Simulation summary

Q: What does HSE12 give for La₂Ag₄ZnIn₃ (space group Amm2, No. 38) (remark: doubtful)?
A: The DOS within ~0.2 eV of EF is 0.425 states/eV per atom.

Task: estimate the LDA result for Nb3Mo (space group Immm).
Answer: atomic volume 16.6 Å³/atom

Q: What does vdW-DF-C09 give for Ba₂LaNbO₆ (space group C2/m, No. 12) (+2% uniaxial strain along [010])?
A: The atomic volume is 16.1 Å³/atom.
When unstrained Ba2LaNbO6 (C2/m) is measured, the volume is 15.61 Å³/atom (300 K, diffraction).

Q: What does vdW-DF2 give for GaAl₃N₄ (space group P-43m, No. 215) (+1.5% biaxial strain in the (001) plane, other dimensions held)?
A: The strain energy per atom is 5.842 meV/atom and the average in-plane stress (tensile positive) is 5.523 GPa.

Task: estimate the vdW-DF-cx result for CaAlF6 (space group Fm-3m).
Answer: atomic volume 16.9 Å³/atom

Task: estimate the PBEsol result for zinc-blende GeC (space group F-43m).
Answer: average lattice thermal conductivity at 300 K 270.6 W m-1 K-1 and mean κ_lat of the monoisotopic crystal at T = 300 K 998.7 W m-1 K-1

Q: What does AFQMC give for RbK₂TeH (space group P4/mmm, No. 123)?
A: The cohesive energy per atom is 2.280 eV/atom.

Q: What does r2SCAN give for Au₂AgZn (space group P4/mmm, No. 123) (at 3 GPa)?
A: The DOS within ~0.2 eV of EF is 0.255 states/eV per atom and the mean Fermi speed is 11.13 10⁵ m/s.

Task: estimate the HISS result for RuIn₃ (space group P4₂/mnm, No. 136) (+1.6% uniaxial strain along [110]).
Answer: calculated electronic band gap 0.55 eV

Q: What does r2SCAN give for RuCo₂Ag (space group P3m1, No. 156) (at 9 GPa)?
A: The a-axis length is 2.619 Å, the lattice constant c is 8.534 Å, the mass density is 10.71 g/cc, the mean nearest-neighbor separation is 2.473 Å, the minimum first-shell distance around Ru is 2.511 Å and the longest Ru bond length in the first coordination shell is 2.866 Å.

Task: estimate the PET-OMat-S (machine-learned potential) result for ZrMoZn₄ (space group F-43m, No. 216) (-0.5% biaxial strain in the (111) plane).
Answer: atomic volume 15.3 Å³/atom

Q: What does LDA give for wurtzite cadmium telluride (remark: without LO-TO splitting)?
A: The highest Γ-point phonon frequency is 153 1/cm.
In experiments on CdTe (F-43m), the highest zone-centre phonon is 141 cm⁻¹ (Raman scattering).

Q: What does HSE06 give for ScAuPtZn (space group F-43m)?
A: The DOS within ~0.2 eV of EF is 0.361 states/eV per atom, the mean Fermi speed is 9.495 10⁵ m/s, the shear modulus (VRH average) is 27.32 GPa, the VRH-averaged elastic modulus E is 76.72 GPa, the C11 is 148.8 GPa and the C12 is 126.2 GPa.

Q: What does PET-MAD-S 1.6 (machine-learned potential) give for KGaSe₂ (space group I4/mcm, No. 140)?
A: The C44 is 15.01 GPa, the polycrystalline Poisson's ratio ν (Hill average) is 0.219, the longitudinal acoustic velocity (polycrystalline average) is 3.476 km/s, the vt (polycrystal) is 2.084 km/s and the θD from the mean sound velocity is 230.8 K.

Task: estimate the r2SCAN result for Hf₄AuGeN₂ (space group P-6m2, No. 187).
Answer: a-axis length 3.242 Å, lattice constant c 13.63 Å, mass density 13.54 g/cc and mean nearest-neighbor separation 2.398 Å

Task: estimate the evGW0@PBEsol result for Si2N2O (space group Cmc21) (+1.6% biaxial strain in the (100) plane).
Answer: calculated minimum vertical band gap 7.047 eV

Q: What does PBEsol give for KHg₂GaTe₄ (space group I-42m, No. 121)?
A: The ΔEf is -0.32 eV/atom.

Q: What does MACE-MPA-0 (machine-learned potential) give for VNb₃ (space group P4/mmm, No. 123)?
A: The C44 is 1.61 GPa and the polycrystalline Poisson's ratio ν (Hill average) is 0.455.

Q: What does PBEsol give for CaSc₂Rh₃ (space group P4/mmm, No. 123) (on the lattice of CaSc2Pt3)?
A: The lowest q = 0 optical phonon frequency ν_opt (minus sign if imaginary) is 70.11 1/cm.

Task: estimate the r2SCAN+rVV10 result for Mg2AsPSe6 (space group R3).
Answer: orientationally averaged effective hole mass (harmonic average) 0.908 m_e and enthalpy of mixing ΔH_mix from the R-3 end members MgPSe₃ and MgAsSe₃ 3.710 meV/atom

Task: estimate the PET-MAD-S 1.6 (machine-learned potential) result for CsNbI6 (space group R-3m) (remark: without LO-TO splitting).
Answer: highest Γ-point phonon frequency 164 1/cm

Task: estimate the PBEsol result for TiMoN (space group P31m) (remark: without LO-TO splitting).
Answer: highest Γ-point phonon frequency 643 1/cm

Task: estimate the Hartree-Fock result for AgZn₂GaSe₄ (space group I-42m, No. 121) (-1.2% uniaxial strain along [110]).
Answer: calculated minimum vertical band gap 7.953 eV

Q: What does HISS give for Sc₂CF₂ (space group R-3m, No. 166)?
A: The calculated minimum vertical band gap is 2.810 eV.

Q: What does HSE06 give for BeMg₃Se₄ (space group I-42m, No. 121)?
A: The ΔEf is -1.26 eV/atom.

Q: What does r2SCAN+SOC give for Ag₃BiS₄ (space group I-42m, No. 121)?
A: The ΔEf is -0.07 eV/atom.

Task: estimate the WC result for Ti₆PdPt (space group Pm-3, No. 200) (+2.25% biaxial strain in the (110) plane).
Answer: calculated electronic band gap 0.00 eV

Q: What does r2SCAN+SOC give for SnGe3 (space group R-3m) (+3% uniaxial strain along [11-20])?
A: The DOS within ~0.2 eV of EF is 0.040 states/eV per atom.

Q: What does HSE06 give for Cd5Se4Te (space group I4/mmm)?
A: The DOS within ~0.2 eV of EF is 0.074 states/eV per atom.

Task: estimate the r2SCAN result for LuScTi₄Co₆ (space group I4/mmm, No. 139) (at 2.5 GPa).
Answer: DOS within ~0.4 eV of EF 0.439 states/eV per atom, near-EF spin polarization 63.11 % and highest spin moment of any atom 1.294 μ_B

Task: estimate the TM result for Ni₅SbTe₂ (space group I4/mmm, No. 139) (at 4 GPa).
Answer: DOS within ~0.2 eV of EF 0.689 states/eV per atom

Q: What does PBEsol give for AuSbS₂ (space group P-1, No. 2)?
A: The ΔEf is -0.12 eV/atom.